Within PBEsol+D3, an ultrathin sheet of ordered Sb2Se1.5Te1.5 (space group Pm) (3 layers) is found to have a computed direct gap Eg,dir of 0.235 eV.
SnHfO4 (space group C2/m) was studied in HSE06@PBE, where its computed direct gap Eg,dir equals 4.498 eV.
Within HSE06@PBE, a (11-20)-oriented surface of PdNa2C2 (space group P-3m1) (6.7 Å film) is found to have a computed direct gap Eg,dir of 1.581 eV. Experiment gives bulk PdNa2C2 (P-3m1) a smallest direct gap of 2.09 eV (powder, diffuse reflectance).
Within DFT-HSE06, a (110)-oriented surface of zinc-blende CuCl (7.5 Å film) is found to have a computed direct gap Eg,dir of 3.074 eV. As measured, bulk CuCl (F-43m) has a band gap of 3.4 eV (direct).
Within DFT-PBE, the (010) surface of In3Ga2As5 (space group Cm) (6.4 Å film) is found to have a computed direct gap Eg,dir of 0.772 eV.
A (11-20)-oriented surface of ordered Ga0.4Al0.6As (space group Cm) (8.0 Å film) was studied in DFT-HSE06, where its computed direct gap Eg,dir equals 2.185 eV.
The (010) surface of In3PAsSb (space group Cm) (4.4 Å film) was studied in DFT-HSE06, where its computed direct gap Eg,dir equals 2.248 eV.
A (11-20)-oriented surface of CoMnV2Sb2 (space group R3m) (8.3 Å film) was studied in DFT-HSE06 (remark: doubtful), where its computed direct gap Eg,dir equals 0.617 eV.
Within DFT-r2SCAN, the (11-20) surface of YAlO3 (space group R-3c) (5.3 Å film) is found to have a computed direct gap Eg,dir of 4.677 eV.
Within PBEsol+D3(BJ), a slab cut parallel to the (110) plane of SiO2 (about 12 Å thick) is found to have a computed direct gap Eg,dir of 4.043 eV.
Within HSE06@PBE, a (010)-oriented surface of ZnLi2GeO4 (space group C2/m) (5.8 Å film) is found to have a computed direct gap Eg,dir of 4.505 eV.
ordered Hg0.5Zn0.5S (space group R3m) was studied in AM05, where its computed direct gap Eg,dir equals 0.554 eV.
A (11-20)-oriented surface of In3P2Sb (space group P3m1) (8.7 Å film) was studied in DFT-HSE06, where its computed direct gap Eg,dir equals 1.544 eV.
Within PBE+D3(BJ), a (010)-oriented surface of ordered Ge0.5Si0.5O2 (space group Cmmm) (9.2 Å film) is found to have a computed direct gap Eg,dir of 2.086 eV.
Within HSE06@PBE, a (10-10)-oriented surface of LiNa2F3 (space group P-3m1) (11.0 Å film) is found to have a computed direct gap Eg,dir of 7.237 eV.
A (100) film of InGaO3 (about 13 Å thick (on the ordered crystal's own axes)) was studied in HSE06@PBE, where its computed direct gap Eg,dir equals 3.406 eV.
Within DFT-r2SCAN, ZrSe3 (space group P21/m) (remark: doubtful: the gap is so narrow that the bands may be crossed or inverted) is found to have a computed direct gap Eg,dir of 0.531 eV.
Within PBE+D3(BJ), a (100)-oriented surface of Zn2MgS2Se (space group I-4m2) (4.0 Å film) is found to have a computed direct gap Eg,dir of 2.866 eV.
Within DFT-PBEsol, Cd5SeTe4 (space group R3m) is found to have a computed direct gap Eg,dir of 0.204 eV. Experiment gives Cd5SeTe4 (alloy, F-43m) a band gap of 1.43 eV (photoluminescence).
Within HSE06@PBE, a (110)-oriented surface of CdTe (4.6 Å film) is found to have a computed direct gap Eg,dir of 2.701 eV. Measurements on bulk CdTe (F-43m) find a band gap of 1.51 eV (single crystal, 300 K, optical absorption).
An ultrathin sheet of CdP2SnS6 (space group R-3) (2 layers) was studied in PBE+D2, where its computed direct gap Eg,dir equals 1.750 eV.
The (11-20) surface of MgZnO2 (space group P3m1) (9.9 Å film) was studied in HSE06@PBE, where its computed direct gap Eg,dir equals 3.759 eV. Experimentally, MgZnO2 (alloy, P63mc) has a band gap of 4.5 eV (film).
Within DFT-PBEsol, the (11-20) surface of GaAlN2 (space group P3m1) (6.3 Å film) is found to have a computed direct gap Eg,dir of 2.195 eV.
Within r2SCAN+rVV10, an ultrathin sheet of SnPbO2 (space group Pmm2) (2 layers) is found to have a computed direct gap Eg,dir of 1.890 eV.
Within vdW-DF-cx, a (110)-oriented surface of BPC2 (space group P2221) (8.6 Å film) is found to have a computed direct gap Eg,dir of 0.398 eV.
Within HSE06@PBE, a (100)-oriented surface of AlGa2As2Sb (space group Imm2) (4.2 Å film) is found to have a computed direct gap Eg,dir of 1.659 eV.
The (10-10) surface of wurtzite HgS (space group P63mc) (3.7 Å film) was studied in DFT-PBE, where its computed direct gap Eg,dir equals 0.883 eV. As measured, bulk HgS (P3121) has a band gap of 2.1 eV (red form).
A (010)-oriented surface of Nb2O5 (space group Pmmn) (12.9 Å film) was studied in GLLB-SC, where its computed direct gap Eg,dir equals 4.072 eV. Experimentally, bulk Nb2O5 (orthorhombic T-phase, Pbam) has a band gap of 3.42 eV (powder, UV-vis spectroscopy).
Within HSE06@PBE, GeSi2 (space group P-3m1) is found to have a computed direct gap Eg,dir of 1.860 eV.
Within PBE+D3(BJ), an ultrathin sheet of Mo2ZrO8 (space group P-3m1) (2 layers) is found to have a computed direct gap Eg,dir of 3.269 eV.
Within PBE0@PBE, a (100)-oriented surface of ZrO2 (space group Pca21) (5.3 Å film) is found to have a computed direct gap Eg,dir of 6.383 eV. Measurements on bulk ZrO2 (monoclinic, P21/c) find a smallest direct gap of 5.3 eV (electron energy loss spectroscopy).
A (100)-oriented surface of matlockite (PbFCl) (space group P4/nmm) (4.1 Å film) was studied in RPBE, where its computed direct gap Eg,dir equals 3.739 eV. Experiment gives bulk PbFCl (P4/nmm) a band gap of 5.2 eV (single crystal, reflection spectroscopy).